We ran r2SCAN on KBa5Hf4OsTcO18 [P2/m] and found that its formation energy is -3.09 eV per atom.
We ran r2SCAN+U on Ni7Mn23O40 [C2] and found that its density is 5.09 g/cm³ and its energy above competing phases is 11 meV/atom.
When TiWO4 [P-1] (no spin) is calculated with r2SCAN, the bulk modulus is 233 GPa.
We ran r2SCAN+U on VSbF8 [P-1] and found that its formation energy is -2.74 eV per atom.
When SrMo2O6 [P4/m] is calculated with r2SCAN, the formation energy is -2.45 eV per atom.
When Mg2CoNi3 [R-3m] is calculated with r2SCAN, the volume is 13.0 Å³ per atom.
We ran PBEsol+DMFT at 600 K with no 4f levels on trivalent Ce, paramagnetic on Ce2MnN3 [Immm] (double counting: following, bands: pbesol, kelvin: 600) and found that its paramagnet's gap by DMFT is 0.0 eV, its lasting local moment by DMFT is 3.62 μB and its instantaneous local moment by DMFT is 3.78 μB.
We ran r2SCAN on Ti3RuGa2Ge3 [P1] and found that its volume is 16.3 Å³ per atom.
We ran r2SCAN on vanadyl phosphate [C2/c] and found that its volume is 11.0 Å³ per atom. When VPO5 (Pnma) is measured, the volume is 11.87 Å³/atom (diffraction).
When K2SiC23N(PF6)F6 [P1] is calculated with r2SCAN+rVV10, the bulk modulus is 84 GPa.
When CaZn3O4 [Cm] is calculated with r2SCAN, the magnetic moment is 0.00 μB per atom.
When LaTi7O12 [P1] is calculated with r2SCAN+U, the magnetic moment is 0.35 μB per atom.